{"formula": "Al2PSb", "sg": "R3m", "case": "at 4 GPa", "xc": "PBE0-1/3", "calculated smallest direct gap [eV]": 2.512}
{"formula": "Ba3HfTiSnO9", "sg": "P3m1", "xc": "DFT-HSE06", "calculated smallest direct gap [eV]": 4.679}
{"formula": "LiMgBO3", "sg": "P-1", "xc": "DD-r²SCANH", "calculated smallest direct gap [eV]": 9.291}
{"formula": "tantalum(V) oxide", "sg": "C2/m", "case": "(100)-plane biaxial strain: -2%", "experiment": "unstrained Ta2O5 (Amm2): band gap = 4.0 eV (powder, diffuse reflectance)", "xc": "HISS+SOC", "calculated smallest direct gap [eV]": 5.698}
{"formula": "Al5N2P3", "sg": "Imm2", "case": "at the lattice parameters of Al5N2As3", "xc": "DFT-HSE06", "calculated smallest direct gap [eV]": 0.738}
{"formula": "Al4GeO8", "sg": "C2/m", "case": "uniaxial strain ∥ [100]: +2%", "xc": "DSH", "calculated smallest direct gap [eV]": 8.052}
{"formula": "Au2MgS4", "sg": "I4_1/a", "xc": "r²SCAN+D3(BJ)", "calculated smallest direct gap [eV]": 1.157}
{"formula": "stannite-type Ag2GeS4Zn", "experiment": "band gap = 2.5 eV (tetragonal)", "xc": "DFT-HSE06", "calculated smallest direct gap [eV]": 1.734}